DFT results

According to DFT-LDA, hexagonal thallium bismuth sulfide (space group P6<sub>3</sub>/mmc) has a K<sub>0</sub> of 52 GPa. Experiment gives TlBiS2 (R-3m) a bulk modulus of 37.65 GPa (powder, equation of state under pressure).
According to DFT-LDA, ZrCo6Ge6 (space group P6/mmm) has an atomic volume of 12.5 Å3/atom. Measurements on it find a volume of 13.32 Å³/atom (diffraction).
At the PW91 level, CoFePdNi5 (space group P4/mmm) shows a DOS within ~0.2 eV of E<sub>F</sub> of 1.314 states/eV per atom, a spin polarisation in the vicinity of the Fermi level of -77.72 % and a highest spin moment of any atom of 2.963 μB.
At the GGA-PBE level, orthorhombic nickel monosilicide (space group Pnma) shows an atomic volume of 12.2 Å3/atom. When it is measured, the volume is 12.09 Å³/atom (diffraction).
At the PBE+D3 level, monoclinic ordered SnS<sub>1.5</sub>Te<sub>0.5</sub> (space group C2) (P = 0.5 GPa) shows a theoretical E<sub>g</sub> of 1.38 eV.
At the GGA-PBEsol level, rhombohedral double perovskite Ba<sub>2</sub>BiTaO<sub>6</sub> (ε<sub>biax</sub> = +0.8% in the (0001) plane) shows an atomic volume of 15.7 Å3/atom.
At the HSE06@PBE level, orthorhombic potassium niobate (space group Amm2) (ε<sub>biax</sub> = +2% in the (100) plane, all other strains zero) shows a theoretical minimum direct band gap of 4.963 eV.
According to GGA-PBE, rhombohedral ordered Sc<sub>0.5</sub>In<sub>0.5</sub>N (space group R-3m) has a theoretical minimum direct band gap of 1.375 eV.
At the GGA-PBE level, tetragonal Hf<sub>5</sub>CN<sub>4</sub> (space group I4/mmm) (uniaxially strained by -1.5% along [110]) shows a lattice parameter along the a axis of 3.198 Å, a unit cell dimension c of 22.92 Å, a theoretical density of 13.61 g cm⁻³, an average nearest-neighbor distance of 2.242 Å, a min. N–1NN distance of 2.242 Å and a maximum first-shell N–neighbour separation r<sub>max</sub> of 2.319 Å.
At the GGA-PBEsol level, monoclinic HfTi<sub>2</sub>VS<sub>8</sub> (space group P2/m) shows a lattice parameter along the a axis of 5.357 Å, a lattice constant b of 3.366 Å, a unit cell dimension c of 12.19 Å, a theoretical density of 4.394 g cm⁻³, an average nearest-neighbor distance of 2.379 Å and a β angle of the conventional unit cell of 90.32 °.
At the MACE-MPA-0 (machine-learned potential) level, rhombohedral Li<sub>2</sub>NbBiO<sub>6</sub> (space group R3) shows an atomic volume of 12.4 Å3/atom.
According to GGA-PBEsol, Sb2WO6 (space group Aea2) (remark: doubtful) has an effective mass of electrons of 1.26 m_0.
According to GGA-PBEsol, NiIn2O4 (space group Fd-3m) has a magnetic moment per atom of 0.29 μ_B/atom.
At the DFT-LDA level, AlBNP (space group P3m1) shows a formation energy of -0.51 eV/atom.
At the r²SCAN level, orthorhombic WTi<sub>2</sub>VS<sub>8</sub> (space group Cmm2) (ε<sub>biax</sub> = +1.2% in the (001) plane) shows a DOS within ~0.4 eV of E<sub>F</sub> of 0.594 states/eV per atom, a ΔE vs. the undeformed cell of 3.104 meV/atom and a mean biaxial stress (tension positive) of 2.243 GPa.
According to GGA-PBE, Ni4Pt2Si3 (space group Amm2) (+1% uniaxial strain along [010], other dimensions held) has an average nearest-neighbor distance of 2.345 Å, a min. Pt–1NN distance of 2.355 Å and a maximum first-shell Pt–neighbour separation r<sub>max</sub> of 2.443 Å.
According to GGA-PBEsol, rhombohedral ZrTaCSi (space group R3m) has a theoretical E<sub>g</sub> of 0.00 eV.
At the DFT-LDA level, rock-salt SnSb (space group Fm-3m) (-1% uniaxial strain along [111]) (remark: doubtful: the k-mesh, or the interpolation on it, may be too coarse) shows a DOS within ~0.2 eV of E<sub>F</sub> of 0.427 states/eV per atom and an average band velocity magnitude at E<sub>F</sub> of 13.84 10⁵ m/s.
At the MACE-MPA-0 (machine-learned potential) level, tetragonal SrPbZr<sub>2</sub>O<sub>6</sub> (space group I-42m) (ε<sub>biax</sub> = +1.5% in the (001) plane) shows a ΔE vs. the undeformed cell of 5.174 meV/atom and a mean biaxial stress (tension positive) of 3.736 GPa.
According to GGA-PBE, tetragonal Sr<sub>2</sub>IrNiO<sub>6</sub> (space group I4/m) (P = 8 GPa) has a volume change of -4.984 %.
According to GGA-PBE, monoclinic Ho<sub>2</sub>La<sub>5</sub>Mn<sub>4</sub>C<sub>9</sub> (space group C2/m) has a lattice parameter along the a axis of 11.78 Å, a lattice constant b of 5.260 Å, a unit cell dimension c of 11.58 Å and a β angle of the conventional unit cell of 112.3 °.
According to GGA-PBEsol, monoclinic Ta<sub>8</sub>CN<sub>7</sub> (space group Pm) (ε = +3% along [100], all other strain components zero) has a DOS within ~0.4 eV of E<sub>F</sub> of 0.317 states/eV per atom, a ΔE vs. the undeformed cell of 12.47 meV/atom and a σ<sub>uniaxial</sub> (tensile > 0) of 10.17 GPa.
According to GGA-PBEsol, monoclinic As<sub>3</sub>Ga<sub>2</sub>AlN<sub>6</sub> (space group Cm) (remark: doubtful) has an effective mass of electrons of 0.39 m_0.
According to GGA-PBE, tetragonal RbCdScN<sub>2</sub> (space group P-4m2) (keeping the RbMgScN<sub>2</sub> lattice) has an effective mass of electrons of 0.26 m_0.
According to GGA-PBEsol, CuCd4As3 (space group P-6m2) (at 1 GPa) has an atomic volume of 21.0 Å3/atom.
According to GGA-PBEsol, monoclinic ordered In<sub>0.8</sub>Al<sub>0.2</sub>As<sub>0.6</sub>Sb<sub>0.4</sub> (space group Cm) has a theoretical density of 5.392 g cm⁻³, an average nearest-neighbor distance of 2.608 Å, a lattice parameter along the a axis of 22.75 Å, a lattice constant b of 4.364 Å, a unit cell dimension c of 6.148 Å and a β angle of the conventional unit cell of 105.6 °.
According to GGA-PBEsol, tetragonal rutile tin dioxide has a reciprocal of the direction-averaged inverse hole effective mass of 1.441 m_0, a Hill shear modulus of 88.16 GPa, a modulus of elasticity (Hill average) of 229.2 GPa, a C<sub>11</sub> of 229.6 GPa and a C<sub>12</sub> of 161.6 GPa. In experiments on it, the shear modulus is 101.8 GPa (rutile), the Young's modulus is 230 GPa (typical, dense ceramic), the C11 is 261.7 GPa (cassiterite (rutile structure), 298 K) and the C12 is 177.2 GPa (cassiterite (rutile structure), 298 K).
According to PET-OMat-S (machine-learned potential), a two-dimensional structure of germanium selenide (+0.75% equibiaxial in-plane strain) (remark: without LO-TO splitting) has an ω<sub>max</sub>(Γ) of 233 1/cm.
At the GGA-PBE level, Cd2AsCl (space group P3m1) (+1.2% biaxial strain in the (0001) plane) shows a lattice parameter along the a axis of 4.546 Å, a unit cell dimension c of 6.958 Å, a theoretical density of 4.470 g cm⁻³, an average nearest-neighbor distance of 2.654 Å, a min. As–1NN distance of 2.571 Å and a maximum first-shell As–neighbour separation r<sub>max</sub> of 2.633 Å.
At the rev-vdW-DF2 level, bcc Sn (space group Im-3m) shows a DOS within ~0.4 eV of E<sub>F</sub> of 0.597 states/eV per atom.
According to GGA-PBE, B1 lanthanum arsenide (uniaxially strained by +1.5% along [110]) (remark: doubtful) has a DOS within ~0.2 eV of E<sub>F</sub> of 0.102 states/eV per atom.
According to GGA-PBE, Mn5Ga3 (space group P63/mcm) has a formation energy of 0.01 eV/atom.